When ordered Ga₁.₅Al₀.₅P₀.₅As₀.₅Bi [Pmm2] is calculated with PET-MAD-S 1.6 (machine-learned potential), the Hill-averaged shear modulus GH is 31.70 GPa, the Young's modulus (Voigt–Reuss–Hill average) is 79.49 GPa, the maximum phonon frequency at Γ (simulation cell) is 369.3 cm⁻¹, the Ga₃AlPAs₃–Ga₃AlPBi₃ mixing energy (Pmm2 endmembers as reference) is 51.34 meV per atom, the Voigt-Reuss-Hill Poisson ratio ν_VRH is 0.254 and the aggregate compressional wave velocity VP is 4.014 km/s.

We ran PET-MAD-S 1.6+D3(BJ) (machine-learned potential) on Sr2ScAgF8 [I4/mmm] and found that its volume is 14.2 Å³ per atom.

When ordered Ti₂Ni₂InSb₀.₅P₀.₅ [I4̄] is calculated with DFT (r2SCAN), the lowest zone-centre optic mode frequency (negative when imaginary) is 100.8 cm⁻¹.

We ran DFT-PBEsol on Lu2Sc3In2N7 [R3m] and found that its Debye temperature from elastic wave velocities is 564.1 K.

When CaPdPtGa2 [I-4m2] is calculated with DFT (LDA), the volume is 17.6 Å³ per atom.

When Ir₃CuAl₄ [P4/mmm] is calculated with DFT-PBEsol, the mean density of states in a window of roughly ±0.2 eV centred on EF is 0.220 states/eV per atom, the Hill-averaged shear modulus GH is 108.7 GPa, the Young's modulus (Voigt–Reuss–Hill average) is 278.3 GPa, the elastic tensor component C11 is 350.9 GPa, the elastic tensor component C12 is 140.9 GPa and the elastic tensor component C13 is 159.7 GPa.

We ran DFT (r2SCAN) on TaW₂ [Fd3̄m] and found that its λ is 0.909 and its mean free path of electrons at 300 K is 2.915 nm.

We ran hybrid DFT (HSE06) on TaNiSi [F4̄3m] (biaxially strained by -2% in the (001) plane) (remark: without LO-TO splitting) and found that its highest phonon wavenumber at q = 0 (without LO–TO splitting) is 335 cm⁻¹.

When ordered CdSe₀.₅Te₀.₅ [P3m1] is calculated with r2SCAN+rVV10, the computed band gap is 0.56 eV.

We ran RS-DDH+SOC on PbZn₄Se₂Te₃ [R3m] and found that its computed band gap is 0.87 eV.

In experiments on unstrained FeB (FeB type, Pnma), the saturation moment per atom is 0.56 μB (bulk magnetic measurements). We ran WC on FeB [Cmcm] (biaxially strained by +2.4% in the (001) plane) and found that its magnetic moment is 0.79 Bohr magnetons per atom.

When BiSeCl [Pmmn] is calculated with HSE06+D3, the lowest zone-centre optic mode frequency (negative when imaginary) is -46.28 cm⁻¹.

We ran HSE06+D3 on YSeI [Pmmn] (biaxially strained by -3% in the (001) plane) and found that its computed band gap is 2.94 eV.

Experiment gives unstrained Nb3Rh (Pm-3n) a volume of 16.73 Å³/atom (diffraction). When A15 Nb₃Rh (biaxially strained by -0.75% in the (001) plane) is calculated with PET-MAD-S 1.6 (machine-learned potential), the volume is 16.8 Å³ per atom.

We ran WC on MgZnGeSe₄ [I4̄] (with the lattice vectors of ZnCdGeSe₄) and found that its computed smallest direct gap is 1.724 eV.

We ran HSE12s on LaZnSi [P6₃/mmc] and found that its lowest zone-centre optic mode frequency (negative when imaginary) is 104.0 cm⁻¹.